DFT results

PBEsol gives gold [Im-3m, no. 229] a density of 19.17 g/cm³ and a lattice constant a of 3.243 Å. Experimentally, Au (fc cubic, Fm-3m) has a density of 19.3 g/cm³ (293 K). PBEsol predicts that HfVO4 [P21] has a density of 8.219 g/cm³, a mean distance to the nearest neighbour of 1.938 Å, a lattice constant a of 4.813 Å, a lattice constant b of 4.888 Å, a lattice constant c of 5.040 Å and a β of the conventional cell of 90.69 °. PBE gives Ag<sub>3</sub>SbO<sub>4</sub> [P-43n, no. 218] a density of 6.619 g/cm³, a mean distance to the nearest neighbour of 2.101 Å, a lattice constant a of 6.346 Å and a mean distance from the Sb site to its 4 nearest neighbours of 1.929 Å. PBEsol gives PbSrHfSnO<sub>6</sub> [P4/mmm, no. 123] a density of 8.376 g/cm³, a mean distance to the nearest neighbour of 2.205 Å, a lattice constant a of 4.092 Å, a lattice constant c of 16.29 Å and a mean distance from the Hf site to its 6 nearest neighbours of 2.047 Å. r²SCAN+D3(BJ) predicts that tungsten digermanide [I4/mmm, no. 139] has a density of 12.26 g/cm³, a mean distance to the nearest neighbour of 2.663 Å, a lattice constant a of 3.308 Å, a lattice constant c of 8.145 Å and a mean distance from the Ge site to its 4 nearest neighbours of 2.679 Å. Measurements on WGe2 (I4/mmm) find a density of 12.1 g/cm³ (MoSi2 type, X-ray density, Ge-rich limit of homogeneity range, X-ray powder diffraction) and a = 3.32, c = 8.192 Å (β, C11b MoSi2-type, high-pressure synthesised phase). r2SCAN predicts that TiVNbN<sub>3</sub> [P3m1, no. 156] has a density of 6.712 g/cm³, a mean distance to the nearest neighbour of 2.109 Å, a lattice constant a of 2.989 Å, a lattice constant c of 7.473 Å and a mean distance from the V site to its 6 nearest neighbours of 2.084 Å. PBEsol predicts that ordered Hf<sub>0.5</sub>Zr<sub>0.5</sub>SiO<sub>4</sub> [Pmm2, no. 25] has a density of 5.617 g/cm³, a mean distance to the nearest neighbour of 1.860 Å, a lattice constant a of 3.628 Å, a lattice constant b of 5.968 Å, a lattice constant c of 6.198 Å and a mean distance from the Si site to its 4 nearest neighbours of 1.808 Å. PBE predicts that rock-salt yttrium mononitride [Fm-3m, no. 225] has a density of 5.790 g/cm³, a mean distance to the nearest neighbour of 2.453 Å, a lattice constant a of 4.906 Å and a mean distance from the Y site to its 6 nearest neighbours of 2.453 Å. In the lab, it shows a density of 5.9 g/cm³ (cubic, theoretical (fully dense) density) and a = 4.877 Å (NaCl type, 296 K). PBE+D3(BJ) predicts that HfSSe [P-3m1, no. 164] (P-3m1 configuration, 25% heteroatomic pairs) has a density of 7.007 g/cm³ and a mean distance to the nearest neighbour of 2.579 Å. PBE gives Bi2FeAlO6 [R3] (+2.4% uniaxial strain along [1-100]) (remark: not the ground state) a density of 7.926 g/cm³, a mean distance to the nearest neighbour of 1.980 Å, a shortest distance from Bi to its first shell of neighbours of 2.217 Å and a mean transverse strain of -0.451 %. PBE gives Mo<sub>3</sub>NbN<sub>4</sub> [Pm-3m, no. 221] a density of 8.768 g/cm³, a mean distance to the nearest neighbour of 2.179 Å, a lattice constant a of 4.357 Å and a mean distance from the Mo site to its 6 nearest neighbours of 2.179 Å. r2SCAN gives V6SiAs [Pm-3] (-1% uniaxial strain along [001]) a density of 6.573 g/cm³, a mean distance to the nearest neighbour of 2.378 Å, a shortest distance from Si to its first shell of neighbours of 2.600 Å, a longest distance from Si to its first shell of neighbours of 2.621 Å and a mean transverse strain of 0.276 %. PBEsol predicts that Fe<sub>2</sub>PtCo [I4/mmm, no. 139] has a density of 12.51 g/cm³, a mean distance to the nearest neighbour of 2.577 Å, a lattice constant a of 3.654 Å, a lattice constant c of 7.270 Å and a mean distance from the Co site to its 12 nearest neighbours of 2.579 Å. PBE gives CuGaSe2 [P3m1] a density of 5.245 g/cm³, a mean distance to the nearest neighbour of 2.420 Å, a lattice constant a of 4.027 Å, a lattice constant c of 6.566 Å and a mean distance from the Ga site to its 4 nearest neighbours of 2.521 Å. Experimentally, CuGaSe2 (chalcopyrite, I-42d) has a density of 5.56 g/cm³. PBEsol gives NbWCo<sub>4</sub> [F-43m, no. 216] (uniaxially strained by -2.25% along [110]) a density of 12.03 g/cm³, a mean distance to the nearest neighbour of 2.426 Å, a shortest distance from Co to its first shell of neighbours of 2.268 Å, a longest distance from Co to its first shell of neighbours of 2.344 Å and a mean transverse strain of 0.694 %. r2SCAN predicts that HfTaTi<sub>6</sub>Si<sub>8</sub> [Pmm2, no. 25] has a density of 6.043 g/cm³, a mean distance to the nearest neighbour of 2.622 Å, a lattice constant a of 3.633 Å, a lattice constant b of 7.610 Å, a lattice constant c of 8.661 Å and a mean distance from the Hf site to its 12 nearest neighbours of 2.825 Å. PBE gives AgScSe2 [P4/mmm] a density of 5.988 g/cm³, a mean distance to the nearest neighbour of 2.756 Å, a lattice constant a of 3.954 Å, a lattice constant c of 5.513 Å and a mean distance from the Sc site to its 6 nearest neighbours of 2.783 Å. In the lab, AgScSe2 (orthorhombic, AgErSe2 type, P212121) shows a density of 5.33 g/cm³ (X-ray density). PBE predicts that B2 VRu [Pm-3m, no. 221] has a density of 9.270 g/cm³, a mean distance to the nearest neighbour of 2.605 Å, a lattice constant a of 3.008 Å and a mean distance from the Ru site to its 8 nearest neighbours of 2.605 Å. When it is measured, a = 3.003 Å (polycrystal, X-ray diffraction). PBE gives TaSiGe<sub>2</sub> [P3m1, no. 156] a density of 6.318 g/cm³, a mean distance to the nearest neighbour of 2.458 Å, a lattice constant a of 3.885 Å, a lattice constant c of 21.37 Å and a mean distance from the Ta site to its 4 nearest neighbours of 2.564 Å. PBE+D3(BJ) gives VPt3Se8 [P2/m] a density of 8.771 g/cm³, a mean distance to the nearest neighbour of 2.518 Å, a lattice constant a of 5.071 Å, a lattice constant b of 3.685 Å, a lattice constant c of 12.85 Å and a β of the conventional cell of 90.34 °. PBE predicts that Sr<sub>4</sub>P<sub>3</sub> [I-43d, no. 220] has a density of 3.671 g/cm³, a mean distance to the nearest neighbour of 3.067 Å, a lattice constant a of 9.292 Å and a mean distance from the P site to its 8 nearest neighbours of 3.222 Å. r2SCAN gives Mg<sub>3</sub>Se<sub>2</sub>Te [P6<sub>3</sub>mc, no. 186] a density of 3.475 g/cm³, a mean distance to the nearest neighbour of 2.606 Å, a lattice constant a of 4.333 Å, a lattice constant c of 21.07 Å and a mean distance from the Mg site to its 4 nearest neighbours of 2.650 Å. PBE gives WAl<sub>4</sub> [I4/m, no. 87] (-1.2% equibiaxial strain in (100)) (remark: doubtful: the cells may differ in a second way, such as a distortion that only some of them made, so their differences needn't come from the stated change) a density of 6.282 g/cm³, a mean distance to the nearest neighbour of 2.666 Å, a shortest distance from Al to its first shell of neighbours of 2.624 Å, a longest distance from Al to its first shell of neighbours of 3.112 Å and a strain normal to the (100) plane of 2.165 %. As measured, unstrained WAl4 (Cm) has a density of 6.04 g/cm³ (X-ray). PBE predicts that ordered Mg<sub>0.25</sub>Cd<sub>0.75</sub>S [P3m1, no. 156] has a density of 4.013 g/cm³, a mean distance to the nearest neighbour of 2.528 Å, a lattice constant a of 4.162 Å, a lattice constant c of 13.51 Å and a mean distance from the S site to its 4 nearest neighbours of 2.544 Å.